With vdW-DF3-opt2, we obtain for Nd3Ga3Ge2O10S3 (space group P-62c) a formation energy of -2.3 eV/atom. With rev-vdW-DF2, we obtain for La₂Hf₂O₇ pyrochlore a formation energy of -3.7 eV/atom. Calculations on cubic Si₃N₄ with DFT (PBEsol) yield a formation energy of -1.1 eV/atom. In the lab, it shows a formation enthalpy of -776 kJ/mol (powder, oxide melt drop solution calorimetry). Calculations on B2 MgAg (space group No. 221) with revPBE+D3 yield a formation energy of -0.3 eV/atom. As measured, it has a formation enthalpy of -36.9 kJ/mol (at 273 K, by solution calorimetry). With HSE06+D3, we obtain for orthorhombic CuGeO₃ (space group No. 51) a formation energy of -1.3 eV/atom. With LAK, we obtain for GdIn₃ (space group No. 221) a formation energy of -0.5 eV/atom. Calculations on CuFeSe₂ (space group No. 111) with MS2 yield a formation energy of -0.2 eV/atom. Calculations on PbVO₃Cl (space group No. 62) with DFT (LDA) yield a formation energy of -2.1 eV/atom. With revTPSS, we obtain for hexagonal MnPtGa (space group No. 194) a formation energy of -0.5 eV/atom. Calculations on FeGa₃ (space group No. 136) with PET-OMat (a learned potential that was trained on PBE), at its own relaxed structure and not DFT's yield a formation energy of -0.2 eV/atom. As measured, it has a formation enthalpy of -99.2 kJ/mol (powder, 298 K, direct synthesis calorimetry). With HSEsol, we obtain for Gd₅Si₃ (space group No. 193) a formation energy of -0.7 eV/atom. Calculations on LaAu (space group No. 62) with DFT (PBEsol) yield a formation energy of -0.8 eV/atom. With vdW-DF-cx, we obtain for LiSrAlF6 (space group P-31c) a formation energy of -3.7 eV/atom. With BEEF-vdW, we obtain for cubic SiP₂O₇ (space group No. 205) a formation energy of -2.2 eV/atom. With DFT (r2SCAN), we obtain for kagome-staircase Ni₃V₂O₈ a formation energy of -2.0 eV/atom. Calculations on alpha-LiZnPO₄ with DFT (r2SCAN) yield a formation energy of -2.3 eV/atom.